{"formula": "Pt5Rh", "sg": "C2/m", "case": "+2.4% uniaxial strain along [100]", "xc": "HSEsol", "average DOS within approximately ±0.2 eV of the Fermi level [states/eV per atom]": 1.248, "energy relative to the unstrained structure [meV per atom]": 3.260, "stress along the uniaxial loading direction (positive for tension) [GPa]": 2.279}
{"formula": "Ge4RuP4", "sg": "P1", "case": "-1.5% biaxial strain in the (001) plane", "xc": "HSE", "mean atomic volume [Å^3/atom]": 17.6}
{"formula": "Ga4AlAsBi4", "sg": "R3m", "xc": "GGA-PBEsol", "remark": "without LO-TO splitting", "highest Γ-point phonon frequency [1/cm]": 287}
{"formula": "Zn2HgSe3", "sg": "C2", "xc": "PET-OMat-S (machine-learned potential)", "frequency of the lowest Γ-point optical mode (negative values denote imaginary frequencies) [1/cm]": 36.66, "Tr(κL)/3 at 300 K [W m-1 K-1]": 1.182, "average lattice thermal conductivity of the isotopically pure crystal at 300 K [W m-1 K-1]": 1.188}
{"formula": "SO2", "sg": "Aea2", "xc": "rev-vdW-DF2", "mean atomic volume [Å^3/atom]": 17.9, "measured": "volume 18.45 Å³/atom (143 K, diffraction)"}
{"formula": "Ga2AlSb2As", "sg": "Imm2", "xc": "HSE", "computed E_gap [eV]": 1.36}
{"formula": "Ga3AlSb2As2", "sg": "P3m1", "case": "at 4 GPa", "xc": "r2SCAN+D3(BJ)", "remark": "doubtful: the gap is so narrow that the bands may be crossed or inverted", "computed direct band gap [eV]": 0.077}
{"formula": "Ni5SbTe2", "sg": "I4/mmm", "xc": "DFT-LDA", "average DOS within approximately ±0.2 eV of the Fermi level [states/eV per atom]": 0.702}
{"formula": "Nb3Ti2Mo4", "sg": "P-3m1", "case": "on the lattice of Nb3W2Mo4", "xc": "WC", "remark": "doubtful", "average DOS within approximately ±0.2 eV of the Fermi level [states/eV per atom]": 1.068}
{"formula": "ZnPt2Y3", "sg": "P4/mmm", "case": "on the lattice of Y3Co2Zn", "xc": "r²SCAN", "average DOS within approximately ±0.2 eV of the Fermi level [states/eV per atom]": 0.595}
{"formula": "K4SSe", "sg": "R-3m", "xc": "RS-DDH", "computed E_gap [eV]": 4.23}
{"formula": "AlWO4", "sg": "Cmmm", "case": "-3% uniaxial strain along [001]", "xc": "PET-OMat-S (machine-learned potential)", "remark": "doubtful: it relaxed to a cell whose proportions differ from the given one's by over 8%", "mean atomic volume [Å^3/atom]": 10.5, "measured": "unstrained AlWO4 (C2/m): volume 9.78 Å³/atom (diffraction)"}